## Nd2CoO4 (space group I4/mmm)
MACE-MPA-0 (machine-learned potential) results
average volume per atom: 13.2 Å³/atom

## InGa4As2Sb3 (space group R3m), +3% (0001) biaxial strain
DFT (PBEsol) results
average volume per atom: 28.6 Å³/atom

## In2Ga2AlP5 (space group R3m)
DFT (PBEsol) results
E_f: -0.33 eV atom⁻¹

## indium oxybromide (space group Pmmn), under uniaxial strain of +4.5% in the [010] direction
PBE+D3(BJ) results
static dielectric constant ε_0: 8.4

## Ti5NbC3N3 (space group P3m1), under uniaxial strain of -1% in the [1-100] direction
GFN1-xTB (tight binding) results
strain energy: 1.021 meV/atom
σ (uniaxial, tension positive): -3.553 GPa

## TaCr3Si4 (space group R3)
r2SCAN meta-GGA results
average volume per atom: 12.9 Å³/atom

## MgBi (space group P-6m2), -2% (0001) biaxial strain
r2SCAN meta-GGA results
remark: doubtful: it relaxed to a cell whose proportions differ from the given one's by over 8%
computed electronic band gap: 0.00 eV

## Cd4PTe2Br (space group Pmm2), under uniaxial strain of +2.4% in the [100] direction
PW91 results
average volume per atom: 33.9 Å³/atom

## Y2ScInN4 (space group R-3m)
DFT (PBE) results
remark: without LO-TO splitting
ω_max(Γ): 567 cm-1

## Ge2Sn2S3Se (space group Cm)
DFT-LDA results
average volume per atom: 22.1 Å³/atom

## silver (space group Fm-3m), at p = 7.5 GPa
revPBE results
DOS near E_F (about ±0.2 eV): 0.265 states/eV per atom
mean Fermi velocity ⟨v_F⟩: 14.14 10⁵ m/s
direction-averaged ω_p: 9.154 eV
bulk resistivity × MFP, directional mean: 8.442 10⁻¹⁶ Ω m²
experiment: Ag (Fm-3m) at ambient pressure: plasma energy = 9.1 eV (Drude model parameter)

## ordered WS0.25Se1.75 (space group Pm)
DFT (PBE) results
computed electronic band gap: 0.84 eV

## Ta2VCN2 (space group Amm2)
DFT (PBE) results
DOS near E_F (about ±0.2 eV): 0.212 states/eV per atom

## copper indium diselenide (space group P3m1)
DFT (PBE) results
lattice parameter along the a axis: 4.147 Å
lattice parameter c: 6.845 Å
mass per unit volume: 5.479 g cm⁻³
mean nearest-neighbour (NN) spacing: 2.504 Å
experiment: CuInSe2 (chalcopyrite, I-42d): density = 5.77 g/cm³

## Sr3Si2As4 (space group C2/c)
SevenNet-l3i5 (machine-learned potential) results
remark: without LO-TO splitting
ω_max(Γ): 394 cm-1

## Heusler FeCo2In, +3% (001) biaxial strain
DFT (PBE) results
remark: doubtful
DOS near E_F (about ±0.2 eV): 0.454 states/eV per atom
spin polarisation near the Fermi level: -6.46 %

## Cd7Si (space group P4/mmm)
PW91 results
DOS near E_F (about ±0.2 eV): 0.343 states/eV per atom

## vacancy-ordered double perovskite cesium tellurium bromide (space group Fm-3m)
HSE06 hybrid DFT results
computed electronic band gap: 2.63 eV
experiment: optical gap = 1.9 eV (powder, absorption edge)

## Ag2CuAl (space group P3m1), under uniaxial strain of -1.6% in the [11-20] direction
DFT (PBEsol) results
DOS near E_F (about ±0.2 eV): 0.206 states/eV per atom
strain energy: 1.878 meV/atom
σ (uniaxial, tension positive): -2.379 GPa

## GaBN2 (space group P3m1)
DFT (PBEsol) results
static dielectric constant ε_0: 10.5

## ZrPtSe2Te2, sheet
DFT-LDA results
computed electronic band gap: 0.00 eV

## In5ScN6 (space group P31m)
r2SCAN meta-GGA results
average volume per atom: 15.4 Å³/atom

## Co3InSnS2 (space group R-3m)
HSE06 hybrid DFT results
remark: doubtful: the step to a band edge, which was taken from another method's bands, may not hold here
computed minimum direct band gap: 1.007 eV

## ordered Na0.5Li0.5H (space group P4/mmm)
PET-OMAD-S+D3(BJ) (machine-learned potential) results
bulk modulus K: 30 GPa

## FePtGe2 (space group P21), -2.4% (001) biaxial strain
r2SCAN meta-GGA results
largest on-site spin moment: 2.358 μ_B

## Hf2CoNiSi2 (space group R3m), +1% [0001] uniaxial strain, lateral dimensions fixed
DFT (PBEsol) results
net magnetization: 0.11 Bohr magnetons per atom

## YRe2SiC (space group Cmcm), -2% (001) biaxial strain
DFT (PBE) results
lattice parameter along the a axis: 3.868 Å
cell parameter along the b axis: 10.68 Å
lattice parameter c: 7.418 Å
mass per unit volume: 10.87 g cm⁻³
mean nearest-neighbour (NN) spacing: 2.194 Å
minimum first-shell coordination distance d_min of Re: 1.925 Å

## ordered CdS0.5Se0.5 (space group Cm)
DFT-LDA results
remark: doubtful: it includes the strain energy of another functional's geometry
E_f: -0.60 eV atom⁻¹

## SbNi3F12 (space group Im-3m)
r2SCAN meta-GGA results
largest on-site spin moment: 1.580 μ_B

## RbCuTiN2 (space group P-4m2), +1.5% [001] uniaxial strain, lateral dimensions fixed
DFT (PBEsol) results
mean nearest-neighbour (NN) spacing: 2.196 Å
minimum first-shell coordination distance d_min of Cu: 2.013 Å
maximum distance from Cu to its first-shell neighbors: 2.013 Å

## B3P2Sb (space group Imm2)
DFT (PBE) results
G_Hill: 127.2 GPa
E_VRH: 291.1 GPa
ν_H: 0.145
Vickers hardness H_V from an empirical formula: 19.20 GPa
polycrystalline P-wave velocity: 8.360 km/s

## ordered Sn0.4Ge0.6Te (space group Cm), +2.4% biaxial strain parallel to (001), zero out-of-plane strain
DFT (PBE) results
computed electronic band gap: 0.47 eV